Computed values

[PET-OMAD-S (machine-learned potential)] RhPdAs [P-62m], +2% uniaxial strain along [0001]: E_strain = 1.624 meV per atom, tension-positive uniaxial stress = 1.643 GPa
[LDA] rhombohedral Zr2VAl3 [R-3m], collinear AFM, moments changing sign from one (0001) plane to the next: net spin moment = 0.00 μB per atom
[r2SCAN] monoclinic La3Y3P2As4 [C2], uniaxial strain ∥ [010]: +3%, transverse dimensions constant: average nearest-neighbor distance = 2.963 angstrom, shortest As–X distance (X in the first shell) = 2.929 angstrom, distance from As to its farthest first-shell neighbor = 3.107 angstrom
[HSE06] alpha-TeO2 [P41212], biaxial ε∥ = +3%, (001) plane (remark: doubtful: two programs disagree under PBEsol): harmonic mean of the directional hole effective masses = 5.191 mₑ
[r2SCAN] hexagonal ZnPbTi4N2 [P-6m2], (0001) in-plane biaxial strain of +1.6%, no out-of-plane cell relaxation: average nearest-neighbor distance = 2.314 angstrom, shortest Ti–X distance (X in the first shell) = 2.103 angstrom, distance from Ti to its farthest first-shell neighbor = 2.110 angstrom
[r2SCAN] monoclinic OsRuFe2P4 [Pm]: highest spin moment of any atom = 0.476 μB
[rVV10] monoclinic C2H9N11O8 [C2/c], pressurized to 2 GPa: lowest Γ-point phonon frequency excluding acoustic modes (imaginary reported as negative) = 35.23 cm⁻¹
[PET-OMat-S (machine-learned potential)] TiNbCu4Al2 [P4/mmm], +1% biaxial strain in the (001) plane: E_strain = 1.044 meV per atom, mean in-plane stress σ∥ (positive = tensile) = 1.202 GPa
[sX-LDA] Pb2SeTe, 2D form: theoretical direct gap Eg,dir = 1.180 eV
[HSE06] rhombohedral RbBrCl2 [R-3m], biaxial ε∥ = +2%, (0001) plane: theoretical Eg = 3.78 eV
[LDA] triclinic C4H12Br6O4Ta2 [P-1], pressurized to 1 GPa: theoretical direct gap Eg,dir = 2.429 eV
[PET-MAD-S 1.6 (machine-learned potential)] trigonal RbAg2TlSe2 [P-3m1], P-3m1 ordered phase, 25% dissimilar pairs: V/N = 27.9 Å³/atom
[OFR2] tetragonal ScTiPd6 [P4/mmm], biaxial ε∥ = -1%, (001) plane (remark: doubtful): electronic DOS in a window of about ±0.2 eV centered on the Fermi energy = 0.497 states/eV per atom
[r2SCAN] trigonal SnCd3STe3 [P3m1] (remark: doubtful: the gap is so narrow that the bands may be crossed or inverted): theoretical direct gap Eg,dir = 1.455 eV
[r²SCAN+D3(BJ)] monoclinic C26H12Br4GaS14 [P21/m], biaxial ε∥ = +0.8%, (001) plane: V/N = 16.0 Å³/atom [expt.: unstrained C26H12Br4GaS14 (P21/m): volume 16.26 Å³/atom (298 K, diffraction)]
[r2SCAN] rhombohedral Y8FeSb3Te4 [R-3m]: formation energy from the elements = -1.23 eV/atom
[PET-OMat-S (machine-learned potential)] tetragonal Fe8Ag [I4/mmm]: elastic modulus C44 = 85.30 GPa, Hill-averaged Poisson ratio = 0.332, aggregate compressional wave velocity VP = 5.033 km s⁻¹, S-wave velocity of the polycrystalline material = 2.526 km s⁻¹, θD^el = 364.8 K
[r2SCAN] Y4SSe5 [C2/m]: mean Y-site bond distance (CN = 6) = 2.853 angstrom
[PBEsol] tetragonal Ba2BiNbO6 [I4/m]: theoretical Eg = 2.19 eV [expt.: Ba2BiNbO6 (double perovskite, R-3): band gap 2.8 eV (film, 300 K, UV-vis-NIR absorption)]
[rVV10] monoclinic C34H28N4 [C2/m], pressurized to 3 GPa (remark: without LO-TO splitting): ω_max(Γ) = 3191 cm⁻¹
[vdW-DF] trigonal ZnBi2S4 [P-3m1]: average electron effective mass = 0.79 mₑ
[rSCAN] cubic PbHg3S4 [P-43m]: harmonic mean of the directional hole effective masses = 1.402 mₑ
[PBEsol] orthorhombic Al2PAs [Pmn21], -1.2% [010] uniaxial strain: V/N = 21.5 Å³/atom
[LDA] ScGeNO2 [Imma], on the lattice of ScTiNO2: theoretical Eg = 0.74 eV
[PBEsol] SnGe4Se5 [Immm]: V/N = 22.5 Å³/atom
[PBEsol] tetragonal Sc2TiCu [P4/mmm], -0.5% [001] uniaxial strain: V/N = 18.1 Å³/atom
[optPBE-vdW] tetragonal Nb6CoRh [P-4m2] (remark: doubtful: it includes the strain energy of another functional's geometry): formation energy from the elements = -0.15 eV/atom
[MACE-MPA-0 (machine-learned potential)] cubic NaSr4Ta3O12 [Im-3m]: formation energy from the elements = -3.02 eV/atom
[HSE06] orthorhombic Ti3Sn, shear strain of +2.25% between the [100] and [010] directions: theoretical Eg = 0.00 eV
[HSE06] monoclinic Cd2Zn2Se3Te [C2], biaxial ε∥ = +1%, (001) plane: distance from Zn to its farthest first-shell neighbor = 2.645 angstrom, strain perpendicular to the (001) plane = -1.029 %
[LDA] cubic CrRh3 [Pm-3m], biaxial ε∥ = +1%, (001) plane: V/N = 12.9 Å³/atom
[HISS] orthorhombic NiPd4In [Cmmm], pressurized to 3 GPa (remark: doubtful: it relaxed to a cell whose proportions differ from the given one's by over 8%): net spin moment = 0.17 μB per atom